{"formula": "In2GaP2As", "sg": "Cm", "xc": "revPBE", "cell volume per atom [Å³ per atom]": 26.0}
{"formula": "CdGeFe4O8", "sg": "F-43m", "xc": "MACE-MPA-0 (machine-learned potential)", "cell volume per atom [Å³ per atom]": 11.8}
{"formula": "YNi2B2C", "sg": "I4/mmm", "xc": "DFT (PBE)", "cell volume per atom [Å³ per atom]": 10.9}
{"formula": "rock salt SnSe", "sg": "Fm-3m", "xc": "DFT (PBE)", "cell volume per atom [Å³ per atom]": 28.2, "expt.": "volume = 27.27 Å³/atom (diffraction)"}
{"formula": "tetragonal Sn2Cu2AuPd", "sg": "I4mm", "xc": "DFT (PBE)", "cell volume per atom [Å³ per atom]": 17.9}
{"formula": "alpha-cristobalite SiO2", "sg": "P4_12_12", "xc": "r2SCAN meta-GGA", "cell volume per atom [Å³ per atom]": 14.3, "expt.": "volume = 14.11 Å³/atom (10 K, diffraction)"}
{"formula": "hexagonal AgCaP", "sg": "P-62m", "xc": "AM05", "cell volume per atom [Å³ per atom]": 19.1, "expt.": "volume = 19.93 Å³/atom (diffraction)"}
{"formula": "rhombohedral Ca2F3Cl", "sg": "R3m", "xc": "PET-MAD-S 1.6 (machine-learned potential)", "cell volume per atom [Å³ per atom]": 16.8}
{"formula": "monoclinic Ga3AlAs4", "sg": "Cm", "xc": "MACE-MPA-0 (machine-learned potential)", "cell volume per atom [Å³ per atom]": 23.7}
{"formula": "monoclinic PdNiPt6Si8", "sg": "Pm", "xc": "DFT (PBE)", "cell volume per atom [Å³ per atom]": 14.9}
{"formula": "trigonal Ga3In2AlAs6", "sg": "P31m", "xc": "DFT (PBEsol)", "cell volume per atom [Å³ per atom]": 24.6}
{"formula": "tetragonal NbTa2C2Si", "sg": "I4mm", "xc": "PET-OMat-S (machine-learned potential)", "cell volume per atom [Å³ per atom]": 14.2}
{"formula": "Al3B2P5", "sg": "Imm2", "xc": "PET-OMAD-S (machine-learned potential)", "cell volume per atom [Å³ per atom]": 16.4}
{"formula": "hexagonal TaN", "sg": "P6_3/mmc", "xc": "DFT (PBEsol)", "cell volume per atom [Å³ per atom]": 10.6, "expt.": "volume = 9.89 Å³/atom (diffraction)"}
{"formula": "ScInF6", "sg": "R-3", "xc": "PET-OMat-S (machine-learned potential)", "cell volume per atom [Å³ per atom]": 16.8}
{"formula": "monoclinic In4Se3S", "sg": "P2_1", "xc": "DFT (PBEsol)", "cell volume per atom [Å³ per atom]": 24.8}